Calculated properties

With PBE+D3(BJ), we obtain for Ga2SeS (space group P3m1) (+3% uniaxial strain along [1-100]) a cell volume per atom of 23 Å3/atom. With PET-MAD-S 1.6 (machine-learned potential), we obtain for tetragonal RuS2 (space group P42/mnm, tetragonal) a cell volume per atom of 17 Å3/atom. Measurements on RuS2 (Pa-3) find a volume of 14.72 Å³/atom (diffraction). Calculations on β-GaAlO3 (space group C2/m) (+1.2% biaxial strain in the (010) plane) with GGA-PBE (remark: without LO-TO splitting) yield a highest Γ-point phonon frequency of 740 1/cm. With r²SCAN, we obtain for tetragonal Si2C3 (space group I-4m2, tetragonal) (-2.4% strain applied along the [001] axis) a cell volume per atom of 9 Å3/atom. With MACE-MPA-0 (machine-learned potential), we obtain for orthorhombic InSbO2Te2 (space group Cmmm, orthorhombic) a formation enthalpy of -0.7 eV atom⁻¹. With PET-OMat-S (machine-learned potential), we obtain for In7P5As2 (space group Imm2) (Imm2 order with 29% unlike pairs) a G_VRH of 29.34 GPa and an E_Hill of 74.69 GPa. With GGA-PBEsol, we obtain for a 2D sheet of SnSb2Te4 (in-plane uniaxial ε = +3%, ⊥ shortest lattice translation) a conduction band minimum below the vacuum level of 4.5 eV. With r2SCAN+rVV10, we obtain for NbN (space group Fm-3m) a cell volume per atom of 11 Å3/atom. Measurements on it find a volume of 10.57 Å³/atom (diffraction). Calculations on Ti6GaSb (space group P-6m2) with r2SCAN+rVV10 (remark: doubtful: it includes the strain energy of another functional's geometry) yield a formation enthalpy of -0.4 eV atom⁻¹. With GGA-PBE, we obtain for trigonal LiAlO2 (space group P3m1, trigonal) a computed energy gap of 2.0 eV. With PET-OMat-S (machine-learned potential), we obtain for orthorhombic Mg2NiCd2Zn (space group F222, orthorhombic) a G_VRH of 20.91 GPa, an E_Hill of 56.38 GPa, a Poisson's ratio (Voigt–Reuss–Hill average) of 0.348, a polycrystalline P-wave velocity of 3.873 km/s, a polycrystalline transverse sound velocity of 1.869 km/s and an elastic-constant Debye temperature T_D of 237.0 K. Calculations on tetragonal NaAlH4 (space group P42/nmc, tetragonal) with GGA-PBEsol yield a density ρ of 1.185 g/cm3, an average nearest-neighbor distance ⟨d_NN⟩ of 1.776 angstrom, a lattice constant c of 6.112 angstrom and a mean Al-site bond distance (CN = 4) of 1.636 angstrom. As measured, NaAlH4 (phase not stated) has a density of 1.28 g/cm³ (experimental density, tetragonal). Calculations on ErFe6Co6B6 (space group R-3m) with GGA-PBE yield a formation enthalpy of -0.3 eV atom⁻¹. With PET-OMat-S (machine-learned potential), we obtain for tetragonal VNi2 (space group I4/mmm, tetragonal) a formation enthalpy of -0.2 eV atom⁻¹. With GGA-PBE, we obtain for monoclinic MgGeO3 (space group Cm, monoclinic) (strained +1.5% in shear between [010] and [100]) an E(ε) − E(0) of 0.552 meV atom⁻¹ and a τ of 1.026 GPa. Calculations on Cu3Al (space group Pmmn) (+0.5% biaxial strain in the (010) plane) with LDA yield an average DOS within approximately ±0.2 eV of the Fermi level of 0.333 states/eV per atom. Calculations on rhombohedral RuMn3Se8 (space group R-3, rhombohedral) with PET-OMat-S (machine-learned potential) yield an elastic tensor component C44 of 136.7 GPa. With MACE-MPA-0 (machine-learned potential), we obtain for rutile GeO2 a structural energy difference relative to the Fd-3m form of -98.04 meV atom⁻¹. With LDA, we obtain for monoclinic RuCo2Cu (space group Cm, monoclinic) (-1.5% (100) biaxial strain) a computed energy gap of 0.0 eV. Calculations on monoclinic Hf5ZrCN5 (space group Cm, monoclinic) with r²SCAN yield an average DOS within approximately ±0.4 eV of the Fermi level of 0.274 states/eV per atom. Calculations on cubic ScTi3N4 (space group Pm-3m, cubic) (+1% (001) biaxial strain) with GGA-PBE yield a density ρ of 5.003 g/cm3, an average nearest-neighbor distance ⟨d_NN⟩ of 2.145 angstrom, a shortest bond length from N to its first coordination sphere of 2.145 angstrom, a longest N–neighbour distance in the first coordination sphere of 2.175 angstrom and a strain component in the direction normal to (001) of -0.398 %. With GGA-PBE, we obtain for GaAlPSb (space group P3m1) a lattice constant a of 4.122 angstrom, a lattice constant c of 6.822 angstrom, a density ρ of 4.125 g/cm3 and an average nearest-neighbor distance ⟨d_NN⟩ of 2.469 angstrom. With GGA-PBE, we obtain for trigonal HfZr2CN2 (space group P3m1, trigonal) (-2% (11-20) biaxial strain) a strain component in the direction normal to (11-20) of 1.260 %. With GGA-PBE, we obtain for monoclinic InSc3O6 (space group Cm, monoclinic) a computed energy gap of 3.4 eV.